Relaxed structures from a DFT study of Te on S's site in PbS (Fm-3m)

They can include metastable forms and reference structures, such as a clean host or a free molecule. Learned potentials proposed many of the starting structures, and made any amorphous part.

A periodic cell (Pb27S26Te), relaxed in r2SCAN+rVV10:
54
Lattice="8.9129 0 -8.9129 0 8.9129 -8.9129 8.9129 8.9129 0" pbc="T T T"
S 14.872 14.856 -14.855
Pb 17.817 14.861 -14.864
Pb 14.862 17.812 -14.856
S 8.908 8.914 -14.85
Te 11.889 11.887 -14.849
Pb 8.905 2.972 -11.878
S 8.913 5.955 -11.877
Pb 2.974 8.907 -11.88
S 5.949 8.909 -11.883
Pb 8.919 8.915 -11.892
S 11.887 8.915 -11.869
Pb 5.947 11.885 -11.883
S 8.912 11.894 -11.871
S 14.867 11.884 -11.879
S 11.888 14.861 -11.872
Pb 14.853 14.852 -11.887
Pb 11.875 11.881 -11.737
S 8.912 2.972 -8.915
S 5.948 5.944 -8.917
Pb 8.907 5.945 -8.916
S 11.887 5.942 -8.923
S 2.977 8.911 -8.917
Pb 5.943 8.912 -8.915
S 8.917 8.91 -8.912
Pb 11.884 8.903 -8.923
S 14.86 8.915 -8.916
S 5.956 11.884 -8.922
Pb 8.909 11.885 -8.92
S 11.887 11.883 -8.863
Pb 14.861 11.883 -8.923
S 8.92 14.854 -8.909
Pb 11.878 14.864 -8.923
Pb 8.909 8.9 -5.951
S 5.899 2.972 -5.942
Pb 8.769 2.972 -5.945
S 2.979 5.881 -5.944
Pb 5.941 5.944 -5.943
S 8.907 5.946 -5.939
Pb 11.877 6.079 -5.946
Pb 2.971 8.769 -5.948
S 5.96 8.913 -5.945
S 11.888 8.966 -5.937
Pb 6.088 11.88 -5.942
S 8.966 11.884 -5.94
Pb 11.887 11.88 -5.946
S 2.986 2.977 -3.02
Pb 2.974 5.945 -2.977
S 5.944 5.945 -2.973
Pb 8.918 5.939 -2.981
Pb 5.94 8.913 -2.973
S 8.915 8.926 -2.969
Pb 2.969 2.972 -0.148
Pb 0.001 0.004 -0.005
Pb 5.939 5.941 0

A periodic cell (Pb64S63Te), relaxed in r2SCAN+rVV10:
128
Lattice="-11.8838 0 11.8838 0 11.8838 11.8838 -11.8838 11.8838 0" pbc="T T T"
Pb -5.94 5.943 0.001
S -3.057 2.972 2.973
Pb -0.147 2.971 2.974
S -5.938 5.944 2.973
Pb -2.982 5.95 2.974
S -8.912 8.825 2.973
Pb -5.933 8.903 2.974
Pb -8.912 11.738 2.973
S -11.89 11.878 2.975
S -5.938 2.972 5.946
Pb -11.884 5.945 5.946
S -8.911 5.945 5.947
Pb -5.94 5.944 5.945
S -2.97 5.944 5.946
Pb -14.854 8.913 5.947
S -11.883 8.914 5.946
S -5.94 8.914 5.945
Pb -2.97 8.915 5.948
Pb -17.823 11.884 5.945
S -14.854 11.885 5.946
Pb -11.878 11.89 5.94
Pb -2.982 2.972 5.952
Pb -8.912 8.903 5.952
S -8.912 11.88 5.954
S -11.887 14.857 5.952
Pb -8.912 14.855 6.092
S -8.912 2.972 8.827
Pb -5.934 2.972 8.904
Pb -14.854 5.946 8.915
S -11.883 5.944 8.916
S -5.94 5.943 8.915
Pb -2.97 5.945 8.916
Pb -8.912 5.95 8.903
Pb -17.822 8.913 8.915
S -14.853 8.914 8.916
Pb -11.885 8.914 8.917
S -8.911 8.914 8.916
Pb -5.938 8.914 8.915
S -2.969 8.914 8.916
Pb -0.001 8.914 8.917
S -17.823 11.884 8.915
Pb -14.853 11.883 8.916
S -11.882 11.885 8.918
Pb -8.912 11.877 8.927
S -5.939 11.884 8.916
Pb -2.97 11.883 8.916
S -14.853 14.856 8.916
Pb -11.89 14.856 8.928
Pb -5.934 14.855 8.925
S -11.883 17.828 8.918
Pb -8.912 17.833 8.927
S -8.911 14.855 9.003
Pb -8.911 2.972 11.738
S -11.889 2.972 11.881
S -14.854 5.943 11.886
Pb -11.878 5.938 11.892
S -8.911 5.949 11.879
S -17.823 8.912 11.886
Pb -14.853 8.914 11.884
S -11.882 8.915 11.888
Pb -8.912 8.925 11.879
S -5.94 8.914 11.886
Pb -2.97 8.913 11.884
Pb -23.761 11.889 11.892
S -20.795 11.877 11.88
Pb -17.829 11.89 11.892
S -14.852 11.884 11.887
Pb -11.883 11.884 11.887
S -8.911 11.883 11.886
Pb -5.94 11.883 11.886
S -2.97 11.884 11.887
S -17.817 14.855 11.88
Pb -14.842 14.855 11.88
S -11.884 14.855 11.886
Pb -8.912 14.854 11.908
S -5.939 14.855 11.884
Pb -2.982 14.855 11.878
Pb -17.829 17.82 11.892
S -14.852 17.827 11.887
Pb -11.883 17.827 11.887
S -8.912 17.827 11.885
S -11.882 20.797 11.888
Pb -8.912 20.785 11.879
S -11.889 5.949 14.858
Pb -8.912 6.089 14.857
S -14.853 8.914 14.858
Pb -11.89 8.925 14.858
Pb -5.933 8.923 14.857
S -8.912 9 14.858
S -17.816 11.879 14.857
Pb -14.842 11.878 14.858
S -11.884 11.884 14.859
Pb -8.912 11.906 14.857
S -5.938 11.882 14.857
Pb -2.982 11.877 14.858
Te -20.795 14.856 14.858
Pb -17.676 14.856 14.856
S -14.766 14.855 14.858
Pb -11.862 14.856 14.858
S -8.912 14.855 14.857
Pb -5.962 14.855 14.857
S -17.816 17.832 14.857
Pb -14.842 17.833 14.858
S -11.884 17.828 14.858
Pb -8.912 17.804 14.857
S -14.854 20.797 14.858
Pb -11.891 20.786 14.858
S -11.882 8.916 17.83
Pb -8.912 8.924 17.836
Pb -17.83 11.891 17.822
S -14.852 11.885 17.83
Pb -11.883 11.884 17.83
S -8.911 11.884 17.831
S -17.817 14.856 17.833
Pb -14.844 14.856 17.835
S -11.884 14.857 17.831
Pb -8.913 14.856 17.807
Pb -23.761 17.822 17.824
S -20.796 17.833 17.836
Pb -17.831 17.82 17.822
S -14.853 17.827 17.83
S -17.824 20.798 17.829
S -11.883 11.885 20.8
Pb -8.912 11.877 20.787
S -14.854 14.856 20.799
Pb -11.891 14.856 20.787
S -17.823 17.826 20.8
S -20.795 20.797 20.8

A periodic cell (Pb27S26Te), relaxed in HSE06:
54
Lattice="8.9129 0 -8.9129 0 8.9129 -8.9129 8.9129 8.9129 0" pbc="T T T"
S 8.906 8.91 -14.852
Te 11.89 11.882 -14.853
S 14.875 14.862 -14.857
Pb 14.857 17.821 -14.856
S 8.914 5.952 -11.877
S 5.947 8.911 -11.885
Pb 8.913 8.912 -11.889
S 11.888 8.912 -11.866
Pb 5.944 11.883 -11.882
S 8.913 11.894 -11.874
S 14.868 11.884 -11.88
Pb 17.817 11.882 -11.882
S 11.885 14.864 -11.87
Pb 14.853 14.853 -11.887
Pb 11.878 11.882 -11.747
S 8.913 2.969 -8.914
S 5.952 5.944 -8.916
Pb 8.91 5.942 -8.921
S 11.892 5.947 -8.925
S 2.976 8.906 -8.922
Pb 5.942 8.914 -8.916
S 8.917 8.91 -8.909
Pb 11.883 8.909 -8.919
S 14.863 8.912 -8.916
S 5.955 11.886 -8.922
Pb 8.907 11.885 -8.921
S 11.886 11.883 -8.862
Pb 14.859 11.883 -8.922
S 8.918 14.857 -8.909
Pb 11.88 14.857 -8.919
S 5.898 2.974 -5.936
Pb 8.776 2.969 -5.946
S 2.98 5.883 -5.939
Pb 5.941 5.941 -5.945
S 8.909 5.948 -5.936
Pb 11.879 6.075 -5.949
Pb 2.971 8.777 -5.949
S 5.96 8.909 -5.942
Pb 8.91 8.91 -5.947
S 11.89 8.971 -5.938
Pb 6.083 11.879 -5.948
S 8.967 11.887 -5.942
Pb 11.884 11.881 -5.945
Pb 8.907 14.856 -5.949
S 2.984 2.977 -3.018
Pb 2.972 5.943 -2.974
S 5.947 5.944 -2.971
Pb 8.913 5.94 -2.977
Pb 5.942 8.913 -2.974
S 8.916 8.92 -2.963
Pb 11.886 8.91 -2.975
Pb 2.971 2.972 -0.139
Pb 5.939 5.938 -0.004
Pb 8.912 8.915 -0.006

A periodic cell (Pb27S26Te), relaxed in DD-RSH-CAM:
54
Lattice="8.9129 0 -8.9129 0 8.9129 -8.9129 8.9129 8.9129 0" pbc="T T T"
S 8.907 8.911 -14.851
Te 11.89 11.882 -14.853
S 14.874 14.861 -14.857
Pb 14.856 17.822 -14.856
S 8.913 5.952 -11.877
S 5.947 8.911 -11.885
Pb 8.913 8.912 -11.889
S 11.888 8.913 -11.866
Pb 5.944 11.883 -11.882
S 8.913 11.894 -11.874
S 14.867 11.883 -11.881
Pb 17.817 11.883 -11.881
S 11.885 14.863 -11.87
Pb 14.853 14.852 -11.888
Pb 11.877 11.882 -11.744
S 8.914 2.969 -8.913
S 5.952 5.944 -8.917
Pb 8.911 5.942 -8.921
S 11.892 5.946 -8.925
S 2.976 8.907 -8.922
Pb 5.941 8.913 -8.916
S 8.917 8.91 -8.909
Pb 11.883 8.909 -8.919
S 14.863 8.913 -8.916
S 5.955 11.886 -8.922
Pb 8.907 11.885 -8.921
S 11.886 11.883 -8.86
Pb 14.86 11.883 -8.922
S 8.918 14.857 -8.909
Pb 11.88 14.856 -8.919
S 5.896 2.974 -5.936
Pb 8.773 2.969 -5.945
S 2.979 5.881 -5.939
Pb 5.941 5.941 -5.945
S 8.909 5.947 -5.936
Pb 11.879 6.078 -5.949
Pb 2.971 8.775 -5.948
S 5.96 8.909 -5.943
Pb 8.911 8.91 -5.947
S 11.89 8.972 -5.938
Pb 6.085 11.879 -5.948
S 8.969 11.887 -5.942
Pb 11.884 11.881 -5.945
Pb 8.908 14.856 -5.949
S 2.984 2.977 -3.02
Pb 2.972 5.943 -2.974
S 5.947 5.944 -2.971
Pb 8.912 5.94 -2.977
Pb 5.941 8.914 -2.975
S 8.915 8.92 -2.963
Pb 11.886 8.91 -2.975
Pb 2.971 2.971 -0.142
Pb 5.939 5.939 -0.004
Pb 8.913 8.915 -0.005
